Calculations on Mo3Hf (P4/mmm) with HSE06 yield a volume of 17 Å³/atom. With rev-vdW-DF2, we obtain for CaZr2Ir2 (I4/mmm) (+3% biaxial strain in the (001) plane) a volume of 23 Å³/atom. Calculations on Hg3CdS4 (P-43m) with AM05 yield a volume of 26 Å³/atom. Calculations on ZrTiNi2Cu2In2 (P-4m2) with r²SCAN yield a volume of 15 Å³/atom. With r²SCAN, we obtain for Co3Au4 (I4/mmm) (remark: doubtful: it relaxed to a cell whose proportions differ from the given one's by over 8%) a volume of 15 Å³/atom. Calculations on ZrLiSi (P-6m2) with HSE06 yield a volume of 16 Å³/atom. With GGA-PBEsol, we obtain for PdBaO3 (P6_322) a volume of 17 Å³/atom. Calculations on Bi3Sr6IBr2 (C2/m) (+4.5% biaxial strain parallel to (001)) with optB88-vdW yield a volume of 41 Å³/atom. Calculations on Rh5Ni (P4/mmm) (+2% uniaxial strain along [001]) with r²SCAN-L yield a volume of 14 Å³/atom. With PET-OMat-S (machine-learned potential), we obtain for Ca2AgIn (P4/mmm) a volume of 27 Å³/atom. Calculations on PtTa (P4/nmm) with EAM (force field) (remark: doubtful: it relaxed to a cell whose proportions differ from the given one's by over 8%) yield a volume of 17 Å³/atom. With r²SCAN, we obtain for Mn3V2Ti (P4/mmm) (remark: doubtful) a volume of 13 Å³/atom. Calculations on GaIn3As2Sb2 (Cm) with r²SCAN+SOC yield a volume of 30 Å³/atom. With SevenNet-0 (machine-learned potential), we obtain for Ni3CuAl4 (P4/mmm) a volume of 12 Å³/atom. Calculations on ZnAg2SiO4 (I-42m) with N12 yield a volume of 13 Å³/atom. When ZnAg2SiO4 (Pc) is measured, the volume is 12.98 Å³/atom (diffraction). With GGA-PBEsol, we obtain for Na2Cs2SIBr (I4mm) a volume of 39 Å³/atom. With GGA-PBEsol, we obtain for NaAcSeTe (R3m) a volume of 33 Å³/atom. Calculations on Ga2Al2B2Sb5P (C2) with LDA yield a volume of 23 Å³/atom. Calculations on YLaO2 (R-3m) with MACE-MPA-0 (machine-learned potential) yield a volume of 21 Å³/atom. With HSE06, we obtain for Au4Sc (I4/m) (+2.4% uniaxial strain parallel to [110]) a volume of 18 Å³/atom. Calculations on SnIn2CdAs4 (I-42m) with PET-MAD-S 1.6 (machine-learned potential) yield a volume of 28 Å³/atom. With GFN1-xTB (tight binding), we obtain for platinous sulfide (P4_2/mmc) (-1.5% uniaxial strain parallel to [100]) a volume of 19 Å³/atom. Experiment gives unstrained PtS (P42/mmc) a volume of 18.36 Å³/atom (diffraction). With HSE06, we obtain for B11 AuTi (P4/nmm) a volume of 17 Å³/atom. In experiments on AuTi (Pm-3m), the volume is 17.23 Å³/atom (diffraction). With r²SCAN, we obtain for cubic BAs (F-43m) (+2% uniaxial strain along [001]) a volume of 14 Å³/atom. Experiment gives unstrained BAs (F-43m) a volume of 13.63 Å³/atom (diffraction). Calculations on Al2In2As3Sb (Cm) with SevenNet-l3i5 (machine-learned potential) yield a volume of 28 Å³/atom. Calculations on WPt2 (I4/mmm) with GGA-PBEsol yield a volume of 15 Å³/atom. Calculations on TaGe (Fdd2) with GGA-PBEsol yield a volume of 17 Å³/atom. With r²SCAN+SOC, we obtain for fergusonite yttrium orthotantalate (C2/c) (+2% uniaxial strain parallel to [100]) a volume of 12 Å³/atom. As measured, unstrained YTaO4 (P2/c) has a volume of 12.25 Å³/atom (diffraction). Calculations on KHF2 (R-3m) with r²SCAN+rVV10+SOC yield a volume of 17 Å³/atom. As measured, KHF2 (I4/mcm) has a volume of 13.68 Å³/atom (diffraction). With r²SCAN, we obtain for SnCuPtZr (F-43m) a volume of 17 Å³/atom. With r²SCAN, we obtain for AlCdAgS3 (Cm) a volume of 23 Å³/atom. Calculations on BiCdBa2As (Cmc2_1) with MACE-MPA-0 (machine-learned potential) yield a volume of 37 Å³/atom.